Computed values

| Crystal | Space group | Case | Method | Cell volume per atom [Å³ per atom] | measured |
|---|---|---|---|---|---|
| MgZnO₂ (magnesium zinc oxide) | P4̄m2 | P = 4 GPa | rigid-ion Morse (force field) | 11.6 | - |
| GaAs (gallium arsenide) | - | - | DFT-PBE | 23.7 | volume 22.59 Å³/atom (diffraction) |
| Zr2TiSSe5 | Cm | +2% uniaxial strain along [010] | r²SCAN+D3(BJ) | 24.2 | - |
| ZrPt7Si5Ge3 | Pm | - | DFT-PBEsol | 15.8 | - |
| InAlSb2 | P-4m2 | +1.6% uniaxial strain along [001] | DFT (r2SCAN) | 32.4 | - |
| Fe₂O₃ (iron oxide) | R3̄c | -2% uniaxial strain parallel to [0001] | DFT-PBE | 8.8 | unstrained Fe2O3 (R-3c): volume 10.06 Å³/atom (diffraction) |
| Fe₂ZrSi₂ (iron zirconium silicide) | I4/mmm | (001) plane strained biaxially by +1.2% | MACE-MPA-0 (machine-learned potential) | 14.0 | - |
| Ge2Si3C5 | R3m | - | DFT (r2SCAN) | 11.5 | - |